DFT results

Sn4GeS3Te2 (R3m), -0.5% biaxial strain in the (0001) plane by PBE → ε$_{zz}$ (z normal to the (0001) plane) 0.649 %
Ca2SnO4 (Pbam), -1.5% uniaxial strain along [001] by PET-MAD-S 1.6+D3(BJ) (machine-learned potential) → lowest q = 0 optical phonon frequency ν$_{opt}$ (minus sign if imaginary) 106.0 1/cm
ordered Hf$_{0.25}$Ti$_{0.75}$Si$_{0.75}$Ge$_{0.25}$ (Pm, No. 6), uniaxially strained by +1% along [001] by PBE → volume per atom 15.9 Å³/atom
Ge$_2$In$_2$O$_5$ (P$\bar{3}$m1, No. 164) by r2SCAN+rVV10 → calculated electronic band gap 0.46 eV
AgCuIn (Cm, No. 8), (001) plane strained biaxially by +3% by r2SCAN → average DOS within approximately ±0.4 eV of the Fermi level 0.239 states/eV per atom, average in-plane stress (σ$_{xx}$ + σ$_{yy}$)/2 (tensile > 0) 1.362 GPa
In2NAs (P-4m2) by TPSS (remark: doubtful) → average DOS within approximately ±0.2 eV of the Fermi level 0.138 states/eV per atom
ScNbO4 (Cmmm), +3.6% shear strain between [100] and [001] by HSEsol → calculated E$_g$ (direct) 3.583 eV; vs measured: unstrained ScNbO4 (monoclinic wolframite-type, P2/c): band gap 4.8 eV (powder, UV-vis diffuse reflectance)
BiSb (R3m, No. 160), (11$\bar{2}$0) plane strained biaxially by +4.5% by PBE → volume per atom 36.6 Å³/atom